| Formula | Space group | Case | measured | Method | Remark | Result |
|---|---|---|---|---|---|---|
| Pt2NI | P-4m2, no. 115 | - | - | r2SCAN | doubtful | length of lattice vector c 6.455 Å; mean bond length between the I site and its 4 nearest neighbours 2.648 Å |
| TaMoN2 | P-6 | +1% uniaxial strain along [11-20] | - | PBEsol | - | length of lattice vector c 5.726 Å; theoretical density 11.50 g/cm^3; mean NN distance 2.054 Å; shortest center-to-vertex distance in the Ta coordination polyhedron 2.131 Å; longest Ta bond length in the first coordination shell 2.158 Å; mean transverse normal strain -0.329 % |
| Cu2Sc3GaO8 | R-3m | +3% biaxial strain in the (11-20) plane | - | PBE | - | length of lattice vector c 15.22 Å; theoretical density 4.472 g/cm^3; mean NN distance 2.038 Å; shortest center-to-vertex distance in the Cu coordination polyhedron 2.012 Å; longest Cu bond length in the first coordination shell 2.237 Å; strain perpendicular to the (11-20) plane -2.727 % |
| Fe2Mo | P63/mmc, no. 194 | +1% uniaxial strain along [11-20] | unstrained Fe2Mo (P63/mmc): a = 4.745, c = 7.734 Å (powder) | PBE | doubtful | length of lattice vector c 7.777 Å; theoretical density 9.335 g/cm^3; mean NN distance 2.443 Å; shortest center-to-vertex distance in the Mo coordination polyhedron 2.722 Å; longest Mo bond length in the first coordination shell 2.919 Å; mean transverse normal strain -0.239 % |